Simulation summary

Compound; Symmetry; Case; observed; Theory; Remark; Result
BaHfN2; P4/nmm; -; -; r2SCAN meta-GGA; -; bulk modulus 112 GPa
jadeite (NaAlSi2O6); C2/c; -; size of the birefringence = 0.013 (jadeite, at 589 nm), refractive index = 1.66 (jadeite, at 589 nm, mean value); r2SCAN, of the electrons alone, at long wavelengths; -; "birefringence 0.015; refractive index 1.652"
orthorhombic YMnSi; Pnma; -; -; r2SCAN meta-GGA; -; net magnetic moment 0.0 μB per atom
In5As3S3; Pmm2; -; -; r2SCAN meta-GGA; -; "lattice thermal conductivity along a at 300 K by the Boltzmann equation in r2SCAN 7.42 W/(m K); lattice thermal conductivity along b at 300 K by the Boltzmann equation in r2SCAN 2.76 W/(m K); lattice thermal conductivity along c at 300 K by the Boltzmann equation in r2SCAN 4.78 W/(m K); free path beyond which half of the heat is carried at 300 K by the Boltzmann equation in r2SCAN 107.6 nm; mean lattice thermal conductivity with one isotope of each element at 300 K by the Boltzmann equation in r2SCAN 5.00 W/(m K); share of the heat-carrying phonons' scattering that is by four-phonon collisions at 300 K by the Boltzmann equation in r2SCAN 28.9 %"
half-Heusler ScNiBi; -; -; -; r2SCAN+rVV10; -; formation energy -0.7 eV per atom
B20 CrSi; -; no spin; CrSi (P213): Young's modulus = 269.78 GPa; r2SCAN meta-GGA; -; "shear modulus 134 GPa; Young's modulus 335 GPa"
orthorhombic Te2SeO7; Pmn2_1; -; density = 4.85 g/cm³ (X-ray diffraction); r2SCAN+rVV10; -; "density 4.92 g/cm³; energy above competing phases 44 meV/atom; cohesive energy 3.68 eV/atom"
tetragonal Mg3MnTe4; P-4m2; -; -; r2SCAN meta-GGA; -; "free path beyond which half of the heat is carried at 300 K by the Boltzmann equation in r2SCAN 176.9 nm; share of the heat-carrying phonons' scattering that is by four-phonon collisions at 300 K by the Boltzmann equation in r2SCAN 19.0 %"
orthorhombic MoAl4; Cmmm; -; -; r2SCAN meta-GGA; the magnetic order is undecided; net magnetic moment 0.2 μB per atom
tetragonal CeIr2Sn2; P4/nmm; -; -; r2SCAN meta-GGA; -; bulk modulus 135 GPa
hexagonal Ta2Cr3Si; P6_3/mmc; (10-10)-oriented surface, no spin; -; r2SCAN meta-GGA; -; surface energy 3.3 J/m²
monoclinic In2SnBi2; C2/m; -; -; r2SCAN+rVV10; -; "ratio of the second-greatest to the greatest of the three principal plasma energies 1; share of sunlight that a flat surface absorbs 18 %; transmittance of daylight through a film 200 nm thick 0.00 %; plasmonic quality −ε1/ε2 at 555 nm 0.80; reflectance at 555 nm 73 %; contrast of the reflectance between polarisations at 555 nm 15 points"
hexagonal Hf2ZnN; P6_3/mmc; -; -; GGA-PBEsol; -; resistivity at 300 K of a square wire 8 nm wide 47.3 μΩ cm
monoclinic Ba2IrAu; P2_1/m; -; -; r2SCAN meta-GGA; -; "root-mean-square Fermi velocity 3.23 10⁵ m/s; plasma frequency along a 2.23 eV; plasma frequency along b 2.99 eV; plasma frequency along c 2.18 eV"
monoclinic LaGaTe2; P2_1/m; -; -; r2SCAN's bands fitted to HSE06's (with spin-orbit coupling); -; band gap of the bands used, in HSE06 with spin-orbit coupling 1.46 eV
monoclinic Cu2CdGeTe3Se; Cm; -; -; Boltzmann equation in r2SCAN+rVV10; -; "share of the lattice thermal conductivity that is tunnelling between modes in r2SCAN with dispersion forces at 300 K 2.00 %; ratio of the best direction's lattice thermal conductivity to the worst's at 300 K by the Boltzmann equation in r2SCAN 1.22; lattice thermal conductivity in its worst direction at 300 K by the Boltzmann equation in r2SCAN 3.71 W/(m K); mean width of the phonons, as a share of their frequency, in r2SCAN with dispersion forces at 300 K 2.2 %; mean lattice thermal conductivity at 300 K by the Boltzmann equation in r2SCAN 4.16 W/(m K)"
Cu2(PO4)F; C2/c; -; -; Boltzmann equation in r2SCAN+U; -; mean width of the phonons, as a share of their frequency, at 300 K by the Boltzmann equation in r2SCAN+U 8.40 %
Cu2InGaS4; I-42m; -; -; r2SCANh, of the electrons alone, at long wavelengths; -; "birefringence 0.048; refractive index 2.612"
ferroelectric BaAl2O4; -; -; volume = 14.95 Å³/atom (diffraction); r2SCANh; -; volume 15 Å³ per atom
orthorhombic Y3VO6; Cmc2_1; -; -; r2SCAN+U; -; volume 13 Å³ per atom
orthorhombic BaCdSe2; Pnma; gap: HSE06, wavelength: 2000, pitch: 900, height: 1000; -; r2SCAN+rVV10 with the gap of HSE06, with independent particles; -; "film's refractive index n at 2000 nm 2.50; film's extinction coefficient k at 2000 nm 0.00"
Y10In3Bi3; P-62m; (10-12) surface; -; r2SCAN+rVV10; -; surface energy 1.1 J/m²
cubic MgHf3N4; Pm-3m; -; -; r2SCAN meta-GGA; -; resistivity at 300 K 16 μΩ cm
ludwigite-type Ni2AlO2(BO3); -; -; density = 4.65 g/cm³ (X-ray density, X-ray diffraction); r2SCAN+U; -; "density 4.87 g/cm³; energy above competing phases -24 meV/atom"